{"compound": "tetragonal Bi1 La2 O2", "space_group": "I4/mmm", "system": "substitutional Lu on the La site (LuLa), 25% Lu substitution", "method": "WC", "DOS near EF (about ±0.4 eV) [states/eV per atom]": 0.156}
{"compound": "orthorhombic Fe1 Mn1 Ni2 Pd1 Pt3", "space_group": "Amm2", "method": "PW91", "DOS near EF (about ±0.4 eV) [states/eV per atom]": 0.833, "spin polarisation near the Fermi level [%]": -18.88, "largest local spin magnetic moment μ_spin [μB]": 3.603}
{"compound": "MnB2", "space_group": "P6/mmm", "system": "V substituting for Mn, 1 in 8", "method": "revTPSS", "DOS near EF (about ±0.4 eV) [states/eV per atom]": 0.303, "spin polarisation near the Fermi level [%]": -23.69, "net magnetic moment of the simulation cell (spin only) [μB]": 1.431, "largest local spin magnetic moment μ_spin [μB]": 2.336}
{"compound": "L11 AgSbTe2", "method": "DFT (PBE)", "DOS near EF (about ±0.4 eV) [states/eV per atom]": 0.241}
{"compound": "rhombohedral Bi3 Pt2 Sb1", "space_group": "R-3", "system": "substitutional Cd on the Sb site (CdSb), substitution level 1/4", "method": "r2SCAN meta-GGA", "DOS near EF (about ±0.4 eV) [states/eV per atom]": 0.384}
{"compound": "ε-Au3In", "system": "neutral In-site vacancy (VIn), 32-atom host supercell", "method": "DFT (PBEsol)", "DOS near EF (about ±0.4 eV) [states/eV per atom]": 0.324}
{"compound": "tetragonal Co9 Ta1 Ti2", "space_group": "P4/mmm", "system": "substitutional Al on the Co site (AlCo) (site 4 of 4), 11.1% Al substitution", "method": "DFT (PBEsol)", "DOS near EF (about ±0.4 eV) [states/eV per atom]": 0.977}
{"compound": "orthorhombic Co2 Fe1 O4", "space_group": "Imma", "system": "substitutional Mn on the Co site (MnCo) (4-fold site), 25% Mn substitution", "method": "WC", "DOS near EF (about ±0.4 eV) [states/eV per atom]": 0.659, "spin polarisation near the Fermi level [%]": -64.16, "net magnetic moment of the simulation cell (spin only) [μB]": 10, "largest local spin magnetic moment μ_spin [μB]": 3.999}
{"compound": "tetragonal ordered Hf0.4Ti0.6N", "space_group": "I4/mmm", "system": "substitutional O on the N site (ON) (next to 6 Ti), 20% O substitution", "method": "revTPSS", "DOS near EF (about ±0.4 eV) [states/eV per atom]": 0.424}
{"compound": "trigonal ordered W0.375Mo0.625N", "space_group": "P3m1", "method": "r2SCAN meta-GGA", "DOS near EF (about ±0.4 eV) [states/eV per atom]": 0.352}
{"compound": "monoclinic Mo1 Se1 Te1", "space_group": "Pm", "system": "substitutional Sb on the Te site (SbTe) (site 3 of 4), 25% Sb substitution", "method": "optB88-vdW", "DOS near EF (about ±0.4 eV) [states/eV per atom]": 0.449}
{"compound": "FeI2", "space_group": "P-3m1", "method": "optB88-vdW", "DOS near EF (about ±0.4 eV) [states/eV per atom]": 0.973, "largest local spin magnetic moment μ_spin [μB]": 3.442, "experiment": "ordered moment = 3.7 μB (for Fe)"}
{"compound": "rhombohedral C1 N4 Zr5", "space_group": "R-3m", "method": "DFT-LDA", "DOS near EF (about ±0.4 eV) [states/eV per atom]": 0.282}
{"compound": "monoclinic C2 Hf1 N2 Ti3", "space_group": "Pm", "method": "DFT (PBE)", "DOS near EF (about ±0.4 eV) [states/eV per atom]": 0.311}
{"compound": "AlCu", "space_group": "P4/mmm", "method": "DFT-LDA", "DOS near EF (about ±0.4 eV) [states/eV per atom]": 0.319}
{"compound": "cubic B1 Rh3 Sc1", "space_group": "Pm-3m", "method": "rSCAN", "DOS near EF (about ±0.4 eV) [states/eV per atom]": 0.522}
{"compound": "TiPtSi2", "space_group": "Pm", "system": "Ag substituting for Pt (site 2 of 4), 1 in 8", "method": "DFT (PBEsol)", "DOS near EF (about ±0.4 eV) [states/eV per atom]": 0.588}
{"compound": "tetragonal C1 N1 Nb1 Zr1", "space_group": "P4/mmm", "system": "ε_biaxial = +3.6%, strain plane (001) in the ordered-cell basis", "method": "DFT (PBEsol)", "DOS near EF (about ±0.4 eV) [states/eV per atom]": 0.378}
{"compound": "PdAu4Cu3Sn4", "space_group": "C2/m", "method": "r2SCAN+SOC", "DOS near EF (about ±0.4 eV) [states/eV per atom]": 0.330}
{"compound": "monoclinic Ir3 Se5 Te1", "space_group": "Cm", "method": "r2SCAN meta-GGA", "DOS near EF (about ±0.4 eV) [states/eV per atom]": 0.212, "mixing enthalpy with respect to C2/m IrTe2 and C2/m IrSe2 [meV/atom]": -3.642}
{"compound": "alpha-W", "method": "r2SCAN meta-GGA", "DOS near EF (about ±0.4 eV) [states/eV per atom]": 0.427}
{"compound": "trigonal B1 Fe1 Nb1", "space_group": "P31m", "system": "neutral Fe-site vacancy (VFe), 27-atom host supercell", "method": "DFT (PBE)", "DOS near EF (about ±0.4 eV) [states/eV per atom]": 0.534, "spin polarisation near the Fermi level [%]": 2.37, "largest local spin magnetic moment μ_spin [μB]": 1.267}
{"compound": "NbSe2", "space_group": "P63/mmc", "system": "neutral Nb vacancy, 24-atom cell", "method": "DFT (PBE)", "DOS near EF (about ±0.4 eV) [states/eV per atom]": 0.599}
{"compound": "TaWS2Se2", "space_group": "P3m1", "system": "As substituting for Se (next to 3 Ta), 25% As", "method": "r2SCAN+D3(BJ)", "DOS near EF (about ±0.4 eV) [states/eV per atom]": 0.393}
{"compound": "simple cubic Ge", "space_group": "Pm-3m", "method": "r2SCAN meta-GGA", "DOS near EF (about ±0.4 eV) [states/eV per atom]": 0.438}
{"compound": "orthorhombic As1 B4 N3", "space_group": "Pmm2", "system": "substitutional Ge on the B site (GeB) (next to 4 N), 25% Ge substitution", "method": "DFT (PBEsol)", "DOS near EF (about ±0.4 eV) [states/eV per atom]": 0.114}
{"compound": "hexagonal Mo1 S2 Se2 V1", "space_group": "P-6m2", "system": "substitutional W on the Mo site (W_Mo), +2.4% biaxial strain in the (0001) plane (indexed on the ordered cell), 1 in 4", "method": "DFT (PBEsol)", "DOS near EF (about ±0.4 eV) [states/eV per atom]": 0.246, "spin polarisation near the Fermi level [%]": -14.58, "net magnetic moment of the simulation cell (spin only) [μB]": 3.488, "largest local spin magnetic moment μ_spin [μB]": 1.075}
{"compound": "MgMnGe", "space_group": "P4/nmm", "system": "neutral Ge-on-Mn antisite, 24-atom cell", "method": "DFT (PBE)", "DOS near EF (about ±0.4 eV) [states/eV per atom]": 0.544, "spin polarisation near the Fermi level [%]": -12.27, "net magnetic moment of the simulation cell (spin only) [μB]": 14.49, "largest local spin magnetic moment μ_spin [μB]": 2.460}
{"compound": "hexagonal Cl3 Zr1", "space_group": "P63/mcm", "system": "substitutional Hf on the Zr site (HfZr), substitution level 1/6", "method": "r2SCAN+rVV10", "remark": "doubtful", "DOS near EF (about ±0.4 eV) [states/eV per atom]": 0.222}
{"compound": "monoclinic ordered Hf0.5Ti0.5Si2", "space_group": "Pm", "method": "r2SCAN+rVV10", "DOS near EF (about ±0.4 eV) [states/eV per atom]": 0.241}
{"compound": "trigonal Al1 Ga2 P1 Sb2", "space_group": "P3m1", "method": "DFT (PBE)", "DOS near EF (about ±0.4 eV) [states/eV per atom]": 0.046}
{"compound": "Pt3SSe3Te2", "space_group": "P3m1", "system": "neutral Se-on-Te antisite (site 2 of 2), 36-atom cell", "method": "PBE+D3(BJ)", "DOS near EF (about ±0.4 eV) [states/eV per atom]": 0.303}